## NaInP [C2/m], neutral P vacancy, 36-atom cell
HSE06 results
theoretical width of the largest electronic gap close to EF: 0.442 eV
theoretical HOMO-LUMO gap: 0.000 eV

## potassium strontium cadmium oxide (K₂SrCd₂O₄) [C2/m]
HSE06 results
theoretical width of the largest electronic gap close to EF: 2.739 eV
theoretical HOMO-LUMO gap: 2.739 eV

## Cd7HgSe8 [P3m1], neutral Se vacancy (site 6 of 8), 48-atom cell
HSE06 results
theoretical width of the largest electronic gap close to EF: 1.244 eV
theoretical HOMO-LUMO gap: 1.244 eV

## Ag₂MgSe₄Si [I4̄2m]
PBEsol+D3 results
theoretical width of the largest electronic gap close to EF: 0.865 eV
theoretical HOMO-LUMO gap: 0.865 eV

## Ag₂Mo₃O₁₆Te₃ [C2]
PBEsol results
theoretical width of the largest electronic gap close to EF: 1.581 eV
theoretical HOMO-LUMO gap: 1.581 eV
experiment: band gap 2.85 eV

## aluminum arsenide [P4₂/mnm], Se_As, 1 out of 16
mBJ results
theoretical width of the largest electronic gap close to EF: 1.948 eV
theoretical HOMO-LUMO gap: 0.000 eV
experiment: undoped AlAs (zincblende, F-43m): band gap 2.15 eV (300 K, indirect)

## Ga₃In₃PSb₅ [Cm], B_Ga (site 1 of 3), with 16.7% boron
r2SCANh results
remark: doubtful: differences from other cells or methods may come from unequal k-meshes, smearings or other settings
theoretical width of the largest electronic gap close to EF: 0.744 eV
theoretical HOMO-LUMO gap: 0.744 eV

## K3BAs2 [C2/c]
HSE06 results
theoretical width of the largest electronic gap close to EF: 1.972 eV
theoretical HOMO-LUMO gap: 1.972 eV

## Cd2ZnSSe2 [P3m1], Al substituting for Zn, 1 in 4
HSE06 results
theoretical width of the largest electronic gap close to EF: 1.511 eV
theoretical HOMO-LUMO gap: 0.000 eV

## SOD-zinc oxide, V_O[0], 24 atoms/cell
vdW-DF3-opt2 results
theoretical width of the largest electronic gap close to EF: 1.823 eV
theoretical HOMO-LUMO gap: 1.823 eV
experiment: undoped ZnO (P63mc): band gap 3.2 eV (300 K)

## potassium sodium bismuth bromide (KNa₂BiBr₆) [R3], V_Na[0] (site 2 of 2), 30 atoms/cell
LC-ωPBE results
theoretical width of the largest electronic gap close to EF: 4.496 eV
theoretical HOMO-LUMO gap: 3.166 eV
total spin magnetic moment of the cell: 1 μ_B
largest local magnetic moment (spin contribution): 0.182 μ_B

## AlAs₄Ga₅Sb₂ [Pmm2], P_Sb (next to 2 Al and 2 Ga), with 25% phosphorus
r2SCAN results
theoretical width of the largest electronic gap close to EF: 0.795 eV
theoretical HOMO-LUMO gap: 0.795 eV

## Mg5Zn3Se8 [Cmm2]
WC results
theoretical width of the largest electronic gap close to EF: 2.043 eV
theoretical HOMO-LUMO gap: 2.043 eV

## Al₂Ga₃P₃Sb₂ [Cm]
mBEEF results
theoretical width of the largest electronic gap close to EF: 0.822 eV
theoretical HOMO-LUMO gap: 0.822 eV

## AsAu₂Na₄Sb [Amm2]
HSE06 results
theoretical width of the largest electronic gap close to EF: 0.725 eV
theoretical HOMO-LUMO gap: 0.725 eV

## rubidium aluminum sulfide (RbAlS₂) [C2], Zn_Al (site 1 of 2), with 12.5% zinc
HSE06 results
theoretical width of the largest electronic gap close to EF: 3.852 eV
total spin magnetic moment of the cell: 1 μ_B
largest local magnetic moment (spin contribution): 0.149 μ_B

## tungsten trioxide [Pm3̄m], Cu_W, with 25% copper
r2SCAN results
theoretical width of the largest electronic gap close to EF: 1.754 eV
experiment: undoped WO3 (monoclinic, P21/c): band gap 2.8 eV

## Tl2O [R-3m], Hg substituting for Tl (site 2 of 2), 1 in 16
rVV10 results
theoretical width of the largest electronic gap close to EF: 0.276 eV
theoretical HOMO-LUMO gap: 0.000 eV

## Sb₆Se₂Te₇ [Cm], V_Sb[0] (site 3 of 6), 45 atoms/cell
LDA results
theoretical width of the largest electronic gap close to EF: 0.282 eV
theoretical HOMO-LUMO gap: 0.000 eV

## wadsleyite (magnesium orthosilicate) [Imma], Cd_Si, 1 out of 8
HSE06 results
theoretical width of the largest electronic gap close to EF: 3.473 eV
theoretical HOMO-LUMO gap: 2.036 eV
total spin magnetic moment of the cell: 2 μ_B
largest local magnetic moment (spin contribution): 0.489 μ_B
experiment: undoped Mg2SiO4 (forsterite, Pnma): band gap 8.7 eV (300 K, normal-incidence specular reflectance)

## hafnium zirconium titanium sulfide (Hf₂Zr₂TiS₁₀) [Cm]
LDA results
theoretical width of the largest electronic gap close to EF: 0.406 eV
theoretical HOMO-LUMO gap: 0.406 eV

## stannite Cu2ZnGeS4 [I-42m], Re substituting for Zn, 1 in 5
HISS results
remark: doubtful: the cell isn't fully relaxed
theoretical width of the largest electronic gap close to EF: 0.865 eV
theoretical HOMO-LUMO gap: 0.865 eV
total spin magnetic moment of the cell: 1 μ_B
largest local magnetic moment (spin contribution): 0.435 μ_B
experiment: undoped Cu2ZnGeS4 (stannite, I-42m): band gap 2.25 eV (300 K, direct)

## platinum tin sulfide (PtSnS) [Pca2₁], Sn_Pt[0], 24 atoms/cell
DD-RSH-CAM results
theoretical width of the largest electronic gap close to EF: 0.263 eV
theoretical HOMO-LUMO gap: 0.263 eV

## magnesium cadmium zinc oxide (MgCdZn₂O₄) [P2/m], Al_Cd, 1 out of 4
HSE06 results
theoretical width of the largest electronic gap close to EF: 2.123 eV
theoretical HOMO-LUMO gap: 0.000 eV

## ilmenite-type zinc metasilicate, W_Si, 1 out of 8
BLYP results
theoretical width of the largest electronic gap close to EF: 3.079 eV
theoretical HOMO-LUMO gap: 0.000 eV

## BBr₂KO₃Zn₂ [R32], Cuᵢ[0], 36 atoms/cell
HSE06 results
theoretical width of the largest electronic gap close to EF: 3.619 eV
theoretical HOMO-LUMO gap: 0.000 eV
experiment: undoped BBr2KO3Zn2 (R32): optical gap 5.93 eV (UV absorption)

## Zn3STe2 [C222], Al substituting for Zn (next to 4 Te), 1 in 12
BEEF-vdW results
theoretical width of the largest electronic gap close to EF: 0.361 eV
theoretical HOMO-LUMO gap: 0.000 eV

## indium gallium telluride (InGaTe₂) [P3m1], Tl_In (site 1 of 4), with 25% thallium
HSE06+D3 results
theoretical width of the largest electronic gap close to EF: 0.717 eV
theoretical HOMO-LUMO gap: 0.717 eV

## 24R-silicon carbide [R3m], Cl_C (site 3 of 8), with 3.12% chlorine
HSE06 results
remark: doubtful
theoretical width of the largest electronic gap close to EF: 1.412 eV
total spin magnetic moment of the cell: 0.000 μ_B
largest local magnetic moment (spin contribution): 0.000 μ_B
experiment: undoped SiC (24R, R3m): band gap 2.73 eV (indirect, exciton energy gap, free-exciton binding energy not added, low temperature, optical absorption and luminescence)

## strontium molybdate [P2₁/c], Ta_Mo, 1 out of 4
HSE06 results
theoretical width of the largest electronic gap close to EF: 2.775 eV
theoretical HOMO-LUMO gap: 2.527 eV
total spin magnetic moment of the cell: 1 μ_B
largest local magnetic moment (spin contribution): 0.797 μ_B

## Ge₂Si [P3̄m1]
HSE06 results
theoretical width of the largest electronic gap close to EF: 0.975 eV
theoretical HOMO-LUMO gap: 0.975 eV

## Ruddlesden–Popper O₇Sr₃Ti₂, Zr_Ti, 1 out of 8
GW (G0W0@HSE06) results
theoretical width of the largest electronic gap close to EF: 3.865 eV
theoretical HOMO-LUMO gap: 3.865 eV
experiment: undoped O7Sr3Ti2 (layered perovskite, I4/mmm): band gap 3.2 eV